Computed values

orthorhombic nickel vanadium oxide (Ni3V2O8) in Cmce by SOGGA → maximum atom-resolved spin moment 1.494 μ_B; vs measured: ordered moment 2.28 μB (single crystal, for Ni, 0.1 K, single-crystal neutron diffraction)
BaCoTe2O8 in C2/m, (100) surface, 8.4 Å film by r²SCAN+rVV10 → maximum atom-resolved spin moment 1.921 μ_B
tetragonal cesium rubidium iridium oxide (CsRb2IrO4) in I-4m2 by vdW-DF-C09 → maximum atom-resolved spin moment 0.928 μ_B
HoTlS2 in R-3m by HSE06 (remark: not the ground state) → maximum atom-resolved spin moment 3.997 μ_B
monoclinic Cu2CdSiSe2Te2 in C2, antimony substitutional on silicon, 1 out of 5 by HSE06 → maximum atom-resolved spin moment 0.129 μ_B
Ba12Ni4SiO15 in C2 by BEEF-vdW → maximum atom-resolved spin moment 1.288 μ_B
triclinic FePO4 in P-1, neutral iron vacancy, supercell size: 36 atoms by r²SCAN+rVV10 (remark: doubtful) → maximum atom-resolved spin moment 3.954 μ_B
tetragonal rubidium manganese bromide (Rb3Mn2Br7) in I4/mmm by HSE06 (remark: not the ground state) → maximum atom-resolved spin moment 4.669 μ_B
RaCo2F6 in P-31m by v2-sregTM → maximum atom-resolved spin moment 2.736 μ_B
LaMnSbO6 in P312 by r²SCAN+SOC → maximum atom-resolved spin moment 2.801 μ_B, largest single-atom μ_orb (magnitude) 0.018 μ_B
tetragonal scandium manganese sulfide (Sc2MnS4) in I4_1/amd by r2SCAN (remark: not the ground state) → maximum atom-resolved spin moment 4.366 μ_B; vs measured: Sc2MnS4 (cubic spinel, Fd-3m): ordered moment 5.27 μB (single crystal, for Mn, 1.38 K, single-crystal neutron diffraction refinement)
tetragonal UOS in P4/nmm by r2SCAN → maximum atom-resolved spin moment 1.981 μ_B; vs measured: ordered moment 2 μB (PbFCl type, for U)
cubic silver chromium aluminum sulfide (AgCr4AlS8) in F-43m by r²SCAN+rVV10 (remark: not the ground state) → maximum atom-resolved spin moment 2.889 μ_B
orthorhombic plutonium bromide (PuBr3) in Cmcm by rVV10+SOC → maximum atom-resolved spin moment 4.731 μ_B, largest single-atom μ_orb (magnitude) 2.939 μ_B
rhombohedral BiFeO3 by vdW-DF-C09 → maximum atom-resolved spin moment 3.694 μ_B; vs measured: ordered moment 3.9 μB (for Fe, give or take 0.2, including the spin that spreads onto neighbouring oxygen, at 5 K, by inelastic neutron scattering, on a single crystal)
Ta2Nb3V2N7 in P3m1, Cl substituting for N (site 4 of 7), 4.76% Cl by HSE06 (remark: doubtful) → maximum atom-resolved spin moment 0.000 μ_B